Calculations on LiBrF6 in R-3 with vdW-DF-C09 (remark: doubtful: it relaxed to a cell whose proportions differ from the given one's by over 8%) yield a hole mass (harmonic mean over directions) of 3.735 m_e, an elastic constant C11 of 26.18 GPa, an elastic constant C12 of 15.52 GPa, an elastic constant C13 of 19.19 GPa and an elastic constant C33 of 59.74 GPa.

Calculations on Hf2NS in P4/mmm, No. 123 with DFT (PBE) yield a density of 11.51 g/cm³, a mean distance to the nearest neighbour of 2.438 Å, a lattice constant a of 3.448 Å, a lattice constant c of 4.892 Å and a mean distance from the Hf site to its 6 nearest neighbours of 2.441 Å.

Calculations on GePb3C3Sn in Pmm2, No. 25 (-1.5% uniaxial strain along [100]) with DFT (r2SCAN) yield a lattice constant a of 3.731 Å, a lattice constant b of 7.943 Å, a lattice constant c of 5.554 Å, a density of 8.565 g/cm³, a mean distance to the nearest neighbour of 2.327 Å and a shortest distance from Sn to its first shell of neighbours of 2.228 Å.

Calculations on Sn5O6 in P21/c (+3.6% uniaxial strain along [001], other dimensions held) with rev-vdW-DF2 yield an energy relative to the unstrained cell of 6.024 meV/atom and a uniaxial stress, positive in tension of 3.217 GPa.

With DFT (LDA), we obtain for BaScInSi2 in Cmmm (-1.2% biaxial strain in the (001) plane) a density of states within about 0.2 eV of the Fermi level of 0.548 states/eV per atom.

Calculations on a sheet of GaTe with DFT (PBE) yield a calculated band gap of 1.41 eV.

Measurements on unstrained ZnS (F-43m) find a static permittivity of 8.9 (300 K, oscillator fit to infrared reflectivity). With DFT (PBEsol), we obtain for zinc-blende ZnS in F-43m, No. 216 (+2% biaxial strain in the (001) plane, other dimensions held) a static dielectric constant of 9.5.

Calculations on Co4Al3Fe in P4/mmm (+2% biaxial strain in the (100) plane) with DFT (PBE) yield a lattice constant c of 2.942 Å, a density of 6.501 g/cm³, a mean distance to the nearest neighbour of 2.480 Å, a shortest distance from Co to its first shell of neighbours of 2.468 Å, a longest distance from Co to its first shell of neighbours of 2.945 Å and a strain normal to the (100) plane of -2.021 %.

With SevenNet-0 (machine-learned potential), we obtain for W2Nb2S7Se in Pm, No. 6 (remark: doubtful: it includes the strain energy of another functional's geometry) a formation energy of -0.90 eV/atom.

Calculations on In2PAs in P-4m2 (+1.2% shear strain between [110] and [001]) with DFT (PBE) (remark: doubtful: the gap is so narrow that the bands may be crossed or inverted) yield a calculated band gap of 0.14 eV.

With MACE-MPA-0 (machine-learned potential), we obtain for thorium hexaboride in Pm-3m, No. 221 (remark: without LO-TO splitting) a highest zone-center phonon frequency of 1335 cm-1.

With HSE06@PBE, we obtain for In2GaAlS6 in R3, No. 146 (at 1 GPa) a calculated band gap of 1.66 eV.

With DFT (PBEsol), we obtain for tetragonal perovskite barium titanate an energy relative to the Amm2 structure of 1.02 meV/atom.

With LAK, we obtain for MnSn2 in I4/mcm (-2.25% biaxial strain in the (100) plane) a net magnetic moment of 0.84 μB/atom.

Calculations on HfNbTi2Si4 in Pmmm (+1.6% biaxial strain in the (100) plane, other dimensions held) with DFT (PBEsol) yield a density of states within about 0.2 eV of the Fermi level of 0.586 states/eV per atom, an energy relative to the unstrained cell of 7.187 meV/atom and a mean in-plane stress, positive in tension of 4.835 GPa.

Calculations on Ru2CoAl3 in P-3m1, No. 164 with DFT (PBE) yield a lattice constant a of 4.185 Å, a lattice constant c of 5.130 Å, a density of 7.300 g/cm³ and a mean distance to the nearest neighbour of 2.536 Å.